When KScO2 (R-3m) is calculated with LDA, the computed energy band gap is 3.51 eV.
When Bi2O3 (P-421c) is calculated with HSE06@PBE, the computed energy band gap is 2.47 eV. As measured, it has a band gap of 2.58 eV (β, indirect).
When BiTeCl (P63mc) (+4.5% biaxial strain in the (0001) plane, other dimensions held) is calculated with HSE06@PBE, the computed energy band gap is 1.50 eV. In experiments on BiTeCl (P63mc), the band gap is 0.77 eV (an absorption edge that doping may raise slightly, at 5 K, by infrared transmission, on thin flakes).
When Mg2SnGeO6 (R3) (+1% biaxial strain in the (11-20) plane) is calculated with HSE06@PBE, the computed energy band gap is 3.66 eV.
We ran HSE06@PBE on Mg2Cd2Se3Te (Cm) (-1.2% biaxial strain in the (001) plane) and found that its computed energy band gap is 1.70 eV.
When half-Heusler YNiBi is calculated with HSE06, the computed energy band gap is 0.33 eV.
When Al2TeSe (R3m) is calculated with PBE+D3(BJ), the computed energy band gap is 0.99 eV.
We ran GW (G₀W₀@PBE) on B3N2Sb (P31m) and found that its computed energy band gap is 1.86 eV.
When GePb3C3Sn (Pmm2) is calculated with r2SCAN, the computed energy band gap is 0.00 eV.
We ran PBE+D3(BJ) on Si5GeN8 (Cc) and found that its computed energy band gap is 4.26 eV.
We ran PBE on Sr2GaNbO6 (P4/mmm) (+3.6% shear strain between [100] and [001]) and found that its computed energy band gap is 0.71 eV. As measured, unstrained Sr2GaNbO6 (I4/m) has a band gap of 3.8 eV (powder, diffuse reflectance).
When a sheet of TiVO4 (+1.5% uniaxial strain in its plane, at right angles to a shortest lattice vector, other dimensions held) is calculated with PBEsol, the computed energy band gap is 0.00 eV.
We ran HSE06@PBE on hexagonal Na3Sb (at 8 GPa) and found that its computed energy band gap is 1.81 eV. Experimentally, Na3Sb (hexagonal, P63/mmc) has a band gap of 1.1 eV (n-type photocathode).
When Pb3SnS4 (P4/mmm) is calculated with r2SCAN, the computed energy band gap is 0.00 eV.
We ran vdW-DF-cx on Sc2V2NiCu (P4/mmm) and found that its computed energy band gap is 0.00 eV.
When GeSiO4 (P21) (+1.6% biaxial strain in the (001) plane) is calculated with HSE06@PBE, the computed energy band gap is 6.07 eV.
We ran HSE06@PBE on Al3P2As (Imm2) (+1.6% biaxial strain in the (001) plane) and found that its computed energy band gap is 2.00 eV.
We ran PBE0 on WMoSe4 (Pmmn) and found that its computed energy band gap is 1.98 eV. In the lab, Mo0.5W0.5Se2 (monolayer, P63/mmc) shows an optical gap of 1.63 eV (monolayer, 12 K, photoluminescence).
When AsAl2BN4 (Pm) (+1.5% biaxial strain in the (001) plane) is calculated with r²SCAN+D3(BJ), the computed energy band gap is 1.60 eV.
When CoNiGe4 (P4/nmm) (on the lattice of CoNiSi4) is calculated with PBE, the computed energy band gap is 0.00 eV.
When MgZn2O3 (Cm) (+2.4% biaxial strain in the (100) plane, other dimensions held) is calculated with HSE06@PBE, the computed energy band gap is 3.17 eV. In the lab, MgZn2O3 (alloy, P63mc) shows a band gap of 3.99 eV (film, optical transmission).
When Bi2FeAlO6 (C2/m) is calculated with LDA+U, the computed energy band gap is 0.00 eV.
We ran PBE on TaNbP2 (Pmm2) (-2% uniaxial strain along [010]) and found that its computed energy band gap is 0.00 eV.
We ran r2SCAN on Al3NAsSb (P3m1) (on the lattice of Ga3NAsSb) and found that its computed energy band gap is 0.00 eV.